Calculated properties

At the r²SCAN level, Ca3Cu2Zn2P4 in P-3m1, #164 shows a lattice constant a of 4.014 Å and a lattice constant c of 14.67 Å. Experimentally, it has a = 4.034, c = 14.604 Å (diffraction).
At the r²SCAN level, Ba6SSe5 in C2/m shows a lattice constant a of 8.096 Å, a lattice constant b of 14.02 Å and a lattice constant c of 8.095 Å.
At the r²SCAN level, the Ti_Sc defect (next to 1 Pd, 4 Rh and 3 Zn) in Sc4Rh2PdZn in R-3m, #166 (1 in 16) shows a lattice constant a of 4.592 Å, a lattice constant c of 22.61 Å, a mean distance from the doped site to its 8 nearest neighbours of 2.712 Å and a change in volume per atom of -0.713 %.
At the PBEsol level, the N_B defect in Co2NiB in C2, #5 (1 in 8) shows a lattice constant a of 11.79 Å, a lattice constant b of 4.131 Å, a lattice constant c of 8.422 Å, a mean distance from the doped site to its 9 nearest neighbours of 2.197 Å and a change in volume per atom of 0.274 %.
At the r²SCAN level, Li substituting for Cu in L10 AuCu in P4/mmm (1 in 16) (remark: doubtful: the k-mesh, or the interpolation on it, may be too coarse) shows a lattice constant a of 2.847 Å and a lattice constant c of 3.584 Å.
At the r²SCAN level, the Br_Te defect in Th3P4-type La3Te4 (1 in 16) shows a lattice constant a of 9.728 Å, a mean distance from the doped site to its 9 nearest neighbours of 3.605 Å and a change in volume per atom of 0.318 %.
According to HSE06, Sb substituting for Si in Al2SiO5 in Pnnm (1 in 4) has a lattice constant a of 7.834 Å, a lattice constant b of 7.965 Å, a lattice constant c of 5.670 Å, a mean distance from the doped site to its 4 nearest neighbours of 1.912 Å and a change in volume per atom of 3.495 %.
At the r²SCAN level, the P_C defect (site 2 of 4) in ordered Si1.5Sn0.5C in P3m1, #156 (1 in 12) shows a lattice constant a of 3.536 Å, a lattice constant c of 17.51 Å, a mean distance from the doped site to its 4 nearest neighbours of 2.462 Å and a change in volume per atom of 3.505 %.
At the PBEsol level, AuCuF6 in P21/c shows a lattice constant a of 5.375 Å, a lattice constant b of 5.503 Å, a lattice constant c of 9.383 Å, a density of 5.467 g/cm³, a mean distance to the nearest neighbour of 1.951 Å and a β of the conventional cell of 124.9 °.
At the rVV10 level, HgCN2 in P21/c, #14 shows a lattice constant a of 5.533 Å, a lattice constant b of 7.096 Å and a lattice constant c of 6.874 Å. Measurements on it find a = 5.552 Å (diffraction by Liu et al., on the paper's own axes).
According to r²SCAN+D3(BJ), Mo3ReS4Se4 in P3m1, #156 has a lattice constant a of 3.234 Å and a lattice constant c of 25.17 Å.
At the HSE06+D3 level, AsSeCl in C2/m, #12 shows a lattice constant a of 12.81 Å, a lattice constant b of 3.717 Å, a lattice constant c of 6.490 Å, a density of 4.135 g/cm³, a mean distance to the nearest neighbour of 2.532 Å and a β of the conventional cell of 100.3 °.
At the r²SCAN level, the Au_Pt defect in PtPd2Ge4 in R-3m, #166 (1 in 4) shows a lattice constant a of 3.968 Å, a lattice constant c of 27.21 Å, a mean distance from the doped site to its 8 nearest neighbours of 2.693 Å and a change in volume per atom of 0.968 %.
At the r²SCAN level, ZrV2WN2 in Pmma, #51 shows a lattice constant a of 4.364 Å, a lattice constant b of 4.366 Å, a lattice constant c of 7.454 Å, a density of 9.469 g/cm³, a mean distance to the nearest neighbour of 2.119 Å and a mean distance from N to its 6 nearest neighbours of 2.200 Å.
According to r²SCAN, Sn2GeSi9 in P3m1, #156 has a lattice constant a of 3.967 Å and a lattice constant c of 19.81 Å.
According to r²SCAN, BaMg2Au4Zn in R-3m, #166 has a lattice constant a of 4.545 Å and a lattice constant c of 29.09 Å.